Calculated properties

PET-OMat-S (machine-learned potential) gives orthorhombic Mn2Fe3 [Fmmm] a lowest optical phonon at the zone centre (negative if imaginary) of 60.90 cm⁻¹.

PET-OMat-S (machine-learned potential) predicts that HfZrNb2N4 [P2/m] (+1.6% biaxial strain in the (001) plane) has a volume of 12 Å³ per atom.

DFT (LDA) gives hexagonal Ni6GeSi2 [P-62m] a formation energy of -0.5 eV per atom.

DFT-PBEsol gives a free-standing 2D crystal of ScInSb2Te6 (remark: doubtful) an ionization energy of 4.8 eV.

r2SCAN+D3(BJ) gives Ga3N2As [Imm2] a density of states within about 0.2 eV of the Fermi level of 0.030 states/eV per atom.

PBE+U predicts that Ba5MoMn4O15 [Cmmm] has a volume of 13 Å³ per atom.

GW (G₀W₀@LDA) gives Cu4OS [P-43m] a calculated smallest direct gap of 1.741 eV.

DFT-PBEsol gives tetragonal ScBiTi2O6 [P4/mmm] a magnetic moment of 0.0 μB per atom.

DFT-PBEsol gives trigonal PbSiGe2 [P3m1] a density of states within about 0.4 eV of the Fermi level of 0.180 states/eV per atom.

DFT-PBE predicts that orthorhombic Hf2ZrTiN4 [Pmm2] (-2% biaxial strain in the (001) plane) has a density of states within about 0.2 eV of the Fermi level of 0.350 states/eV per atom, an energy relative to the unstrained cell of 15.59 meV/atom and a mean in-plane stress, positive in tension of -11.08 GPa.

DFT (LDA) predicts that tetragonal Ge2ZrNbO6 [P4/mmm] has a formation energy of -2.2 eV per atom.

PBE+D3(BJ) predicts that Mg2CdZnO4 [P3m1] (P3m1 order with 30% unlike pairs) (remark: doubtful: it includes the strain energy of another functional's geometry) has an energy relative to the P3m1 order with 40% unlike pairs of 4.259 meV/atom.

DFT-PBE gives cubic AlAs [F-43m] (on the lattice of AlP) a static dielectric constant of 11. In the lab, unstrained AlAs (zincblende, F-43m) shows a static permittivity of 10.1 (300 K).

LAK predicts that tetragonal Ta2Mo2GeSi7 [P4mm] has a density of states within about 0.4 eV of the Fermi level of 0.219 states/eV per atom.

DFT-PBEsol predicts that colquiriite-type LiCaCrF6 (+2.25% shear strain between [1-100] and [0001]) has a largest spin moment on one atom of 2.351 μB, an energy relative to the unstrained cell of 0.879 meV/atom and a shear stress of 1.034 GPa.

PET-OMat-S+D3(BJ) (machine-learned potential) predicts that rhombohedral Al5Sb4Bi [R3m] has a formation energy of 0.0 eV per atom.

DFT-PBEsol gives Al [Fm-3m] a density of 2.769 g/cm³, a mean distance to the nearest neighbour of 2.839 Å, a lattice constant a of 4.015 Å and a shortest distance from Al to another atom of 2.839 Å. In the lab, it shows a density of 2.7 g/cm³ (cubic, 293 K) and a = 4.05 Å.

PW91 gives trigonal Ga3P2As [P3m1] (+3.6% shear strain between [1-100] and [0001]) a calculated smallest direct gap of 1.185 eV.

DFT (LDA) predicts that a free-standing 2D crystal of CdZnCl4 (+3.6% biaxial strain in its plane) (remark: without LO-TO splitting) has a highest zone-center phonon of 246 cm⁻¹.

HSE06@PBE gives trigonal Na2LiClBr2 [P3m1] (-3% biaxial strain in the (0001) plane) a calculated band gap of 5.3 eV.

DFT-PBE gives trigonal GaAl2As2Sb [P3m1] a formation energy of -0.3 eV per atom.

DFT-PBEsol gives TiSi6C7 [R3m] (-1.5% biaxial strain in the (0001) plane) an electron effective mass of 1.24 electron masses.

DFT (LDA) predicts that Pd [Fd-3m] has a volume of 15 Å³ per atom. As measured, Pd (Fm-3m) has a volume of 14.71 Å³/atom (diffraction).

PET-OMat-S+D3(BJ) (machine-learned potential) predicts that rhombohedral In5Sb4Bi [R3m] (+2.4% biaxial strain in the (0001) plane) has an energy relative to the unstrained cell of 10.15 meV/atom and a mean in-plane stress, positive in tension of 1.788 GPa.

MACE-MPA-0 (machine-learned potential) predicts that tetragonal K5Sr2As3 [I4/mmm] has a volume of 36 Å³ per atom.

DFT-PBE predicts that rhombohedral BiAlO3 [R-3c] has a formation energy of -2.1 eV per atom.

SCAN predicts that KNbS3 [R3m] has a hole mass (harmonic mean over directions) of 0.667 m_e.

PET-OMat-S (machine-learned potential) gives hexagonal Ca2AsBr [P-6m2] a volume of 34 Å³ per atom.

DFT-PBE predicts that orthorhombic Sn [Cmce] has a volume of 28 Å³ per atom. Measurements on Sn (I41/amd) find a volume of 27.06 Å³/atom (298 K, diffraction).

DFT-PBE gives tetragonal Bi2O2Se [I4/mmm] (+4.5% shear strain between [100] and [001]) an energy relative to the unstrained cell of 1.308 meV/atom and a shear stress of 0.513 GPa.

PET-MAD-S 1.6 (machine-learned potential) gives orthorhombic PbZrO3 [Amm2] (+1.5% biaxial strain in the (100) plane) a volume of 15 Å³ per atom. When unstrained PbZrO3 (Amm2) is measured, the volume is 14.36 Å³/atom (diffraction).

MACE-MPA-0 (machine-learned potential) predicts that monoclinic Ge5SiN8 [Pm] (-0.5% uniaxial strain along [010]) has an energy relative to the unstrained cell of 0.306 meV/atom and a uniaxial stress, positive in tension of -1.603 GPa.